Computed values

Calculations on Ag2CdGeS4 (space group I-42m) with HSE12 yield a calculated direct gap Eg,dir of 2.020 eV. Experimentally, Ag2CdGeS4 (Pna21) has a band gap of 2.32 eV (UV/vis/NIR diffuse reflectance). Calculations on a two-dimensional crystal of MgI2 (space group R-3m) (2-layer-thick film) with r2SCAN+D3(BJ) yield an electron affinity (EA) of 2.53 eV. With r2SCAN meta-GGA, we obtain for ordered Sn0.5Ge0.25Si0.25 (space group P2_1/m) a minimum interatomic distance excluding H atoms of 2.400 Å. With r2SCAN meta-GGA, we obtain for the Mn2CrCGe (100) surface (space group I4/mcm) (7.8-Å-thick slab) (remark: doubtful) an E_vac − EF of 3.83 eV. Calculations on Mn incorporated on the Mo sublattice in cubic BaMoO3 (substituted fraction x = 1/8) with r2SCAN+rVV10 yield a DOS near EF (about ±0.4 eV) of 0.356 states/eV per atom, a net magnetic moment of the simulation cell (spin only) of 6.803 Bohr magnetons and a largest atomic spin magnetic moment of 4.150 Bohr magnetons. Calculations on Al incorporated on the Zn sublattice in LiZn2GaO4 (space group I-42m) (substituted fraction x = 1/8) with HSE06 hybrid DFT yield a calculated largest energy gap near the Fermi level of 3.325 eV and a calculated energy separation between the highest filled and lowest empty states of 0.000 eV. With HSE06 hybrid DFT, we obtain for La2SnSe5 (space group Pbam) a DOS near EF (about ±0.4 eV) of 0.094 states/eV per atom. With DD-r2SCANH, we obtain for AgC4N3 (space group Ima2) a calculated largest energy gap near the Fermi level of 6.346 eV and a calculated energy separation between the highest filled and lowest empty states of 6.346 eV. Calculations on LiAg3Lu4Te8 (space group P-3m1) with optB88-vdW (remark: doubtful: the result may owe much to the strain of another method's geometry) yield a calculated VBM–CBM gap of 0.67 eV. Calculations on Sr4MgLa (space group Amm2) with DFT (PBEsol) yield a calculated VBM–CBM gap of 0.00 eV. Calculations on B2 RuAl (space group Pm-3m) with HSE06 hybrid DFT yield a calculated VBM–CBM gap of 0.00 eV. Measurements on RuAl (Pm-3m) find a band gap of 0 eV (metallic, no gap). Calculations on N incorporated on the C sublattice (site 2 of 2) in TiMoC (space group R3m) (substituted fraction x = 1/8) with r2SCAN meta-GGA yield a DOS near EF (about ±0.4 eV) of 0.672 states/eV per atom. With r2SCAN+rVV10, we obtain for the (100) surface of TaNiP (space group Pnma) (9.1 Å film) an E_vac − EF of 5.05 eV. With BEEF-vdW, we obtain for a (010) surface slab of ordered InP0.4Sb0.6 (~9 Å thick, indexed on the ordered crystal's axes) a calculated VBM–CBM gap of 0.00 eV. Calculations on a (10-10) film of IrPt2 (about 12 Å thick ({211} on the underlying cubic axes), with Pd for the outermost Pt) with HSE06 hybrid DFT yield a DOS near EF (about ±0.2 eV) of 0.950 states/eV per atom. Calculations on a neutral vacant O site in FrHO (space group Cmc2_1) (supercell of 36 atoms) with HSE06 hybrid DFT yield a calculated largest energy gap near the Fermi level of 4.010 eV and a calculated energy separation between the highest filled and lowest empty states of 4.010 eV. With r2SCAN meta-GGA, we obtain for Ag substituting for Mg in MgHgTe2 (space group I-42d) (25% Ag) a lattice parameter a of 6.438 Å, a c-axis length of 13.22 Å, an average nearest-neighbor distance at the 4-coordinate dopant site of 2.763 Å and a ΔV_atom/V_atom of -1.009 %. With DFT-LDA, we obtain for ZrBrClI2 (space group C2) (remark: doubtful: it includes the strain energy of another functional's geometry) an E_mix (ref. ZrBr2I2 and ZrCl2I2, both C2/c) of 0.739 meV per atom. Calculations on a two-dimensional crystal of As2O3 (space group C2) (2-layer-thick film) with r2SCAN+D3(BJ) yield an electron affinity (EA) of 2.10 eV. With DFT (PBEsol), we obtain for a (100) film of Hf2Co2In (about 7 Å thick (on the ordered crystal's own axes), with Mn for the outermost Co) a mean NN distance of 2.589 Å, a thickness between the outermost atoms of 5.914 Å and a substituent–host nearest-neighbor distance in the film of 2.734 Å. Calculations on a (100) surface slab of Sc2PdSi2 (thickness ≈ 13 Å, indices referred to the ordered cell, Lu substituted for the outermost Sc) with DFT (PBEsol) yield a DOS near EF (about ±0.2 eV) of 0.599 states/eV per atom. Calculations on the (11-20) surface of CsCO3 (space group R-3c) (8.9 Å film) with r2SCAN meta-GGA yield a mean NN distance of 1.614 Å, a vertical distance between the film's topmost and bottommost nuclei of 7.435 Å and a smallest interatomic separation of 1.257 Å. With PET-OMat-S (machine-learned potential), we obtain for Pd incorporated on the Co sublattice in Ni2In-type MnCoGe (substituted fraction x = 1/12) a substitution energy of 0.10 eV. With r2SCAN+rVV10, we obtain for Ru substituting for Cu in chalcostibite CuSbS2 (space group Pnma) (1 in 8) (remark: doubtful: it includes the strain energy of another functional's geometry) a substitution energy of 1.86 eV. Calculations on the MnPt2Al (110) surface (space group P4/mmm) (4.0-Å-thick slab) with PET-OMat-S (machine-learned potential) (remark: not the ground state) yield a surface formation energy of 1.55 J/m^2. With HSE06 hybrid DFT, we obtain for the (010) surface of Sr2GeO4 (space group Fddd) (13.0 Å film) a calculated VBM–CBM gap of 4.15 eV. Calculations on a neutral vacant Au site (site 2 of 7) in PdAu14In (space group Amm2) (32-site supercell, all Δμ = 0 relative to the elemental phases) with r2SCAN meta-GGA yield a formation energy of 0.51 eV. With HSE06 hybrid DFT, we obtain for a neutral In vacancy (11-fold site) in LaAgIn5 (space group P4/mmm) (28-atom cell, from the pure elements) (remark: doubtful: it includes the strain energy of another functional's geometry) a formation energy of 0.82 eV. Calculations on a (0001) film of EuHg3 (about 8 Å thick, with La for the outermost Eu) with DFT-LDA yield a magnetization M of 0.62 Bohr magnetons per atom. With DFT (PBEsol), we obtain for the CaBiO2I (110) surface (space group Cmcm) (10.5-Å-thick slab) a calculated VBM–CBM gap of 3.00 eV. With MACE-MPA-0 (machine-learned potential), we obtain for Zn incorporated on the Ag sublattice in La5AgSn2 (space group I4/mmm) (substituted fraction x = 1/4) a substitution energy of -0.04 eV. Calculations on Zn incorporated on the Ga sublattice (site 2 of 2) in ordered Ga0.375Al0.625P (space group Amm2) (substituted fraction x = 1/6) with DFT (PBEsol) yield a substitution energy of 1.09 eV.